{"compound": "ordered InTe0.5S0.5", "space_group": "P4/mmm", "method": "DFT (PBE)", "cell volume per atom [A^3/atom]": 27}
{"compound": "ordered ReS1.5Te0.5", "space_group": "P3m1", "method": "PBE+D3(BJ)", "cell volume per atom [A^3/atom]": 19}
{"compound": "Ni2FeCo", "space_group": "Pmm2", "method": "DFT (PBE)", "cell volume per atom [A^3/atom]": 11}
{"compound": "YCr4Si2", "space_group": "P42/mnm", "method": "DFT (PBE)", "cell volume per atom [A^3/atom]": 14}
{"compound": "Ba4OBr6", "space_group": "P6_3mc", "system": "uniaxially strained by -0.75% along [0001]", "method": "PET-OMat-S (machine-learned potential)", "cell volume per atom [A^3/atom]": 35}
{"compound": "Mg3O2S", "space_group": "P-3m1", "method": "SevenNet-0 (machine-learned potential)", "cell volume per atom [A^3/atom]": 12}
{"compound": "WMo3S8", "space_group": "P-6m2", "method": "r2SCAN+rVV10", "cell volume per atom [A^3/atom]": 18}
{"compound": "Mn8Hg4B", "space_group": "Fd-3m", "method": "DFT (PBE)", "cell volume per atom [A^3/atom]": 18}
{"compound": "Cs2Mg5V2Sn", "space_group": "I4/mmm", "method": "DFT (PBE)", "cell volume per atom [A^3/atom]": 34}
{"compound": "Cd2Zn2S3Se", "space_group": "P3m1", "system": "under biaxial strain of -1.5% in the (0001) plane", "method": "Stillinger-Weber (force field)", "cell volume per atom [A^3/atom]": 22}
{"compound": "rutile MoO2", "system": "at 5 GPa, starting from the rutile structure", "method": "DFT (PBE)", "cell volume per atom [A^3/atom]": 11, "observed": "MoO2 (P42/mnm) at ambient pressure: volume = 11.02 Å³/atom (diffraction)"}
{"compound": "Ti4CoAl7", "space_group": "Imm2", "system": "under biaxial strain of -3% in the (001) plane", "method": "DFT (PBE)", "cell volume per atom [A^3/atom]": 15}